RPBE predicts that tetragonal HfAu2 [I4/mmm] has a ΔEf of -0.54 eV per atom.

optB86b-vdW predicts that B2 HfRu has an atomic volume of 16.7 A^3/atom. In experiments on HfRu (Pm-3m), the volume is 16.77 Å³/atom (diffraction).

PBEsol-1/2 predicts that 2H-tungsten(IV) selenide (geometry from r2SCAN plus rVV10 nonlocal correlation) has a computed Eg (direct) of 1.33 eV. In the lab, it shows a smallest direct gap of 1.78 eV (2H, single crystal, 117 K, A exciton series limit, n = 2 to 5, thickness above 200 nm, exciton absorption series).

DFT-HSE06 predicts that columbite cobalt(II) niobate (after r2SCAN+U structural relaxation) (remark: on the structure from r²SCAN+U, of the electrons alone, at long wavelengths) has an optical refractive index of 2.22 and an optical birefringence of 0.117.

HSE06+D3 predicts that trigonal platinum(IV) selenide [P-3m1] has a computed band-gap energy of 0.00 eV. Experiment gives PtSe2 (1T, P-3m1) a band gap of 0.62 eV (film, bilayer, scanning tunneling spectroscopy).

rVV10 gives zero-dimensional perovskite Cs4PbBr6 [R-3c] an atomic volume of 42.0 A^3/atom. Experimentally, Cs4PbBr6 (R-3c) has a volume of 42.84 Å³/atom (diffraction).

DFT-HSE06 gives holmium orthoferrite (HoFeO3) (at the r2SCAN geometry) (remark: on the structure from r²SCAN) an ion-clamped dielectric constant of 4.97.

r²SCAN0 predicts that D03 trimanganese silicide has an atomic volume of 15.2 A^3/atom. Measurements on it find a volume of 11.67 Å³/atom (diffraction).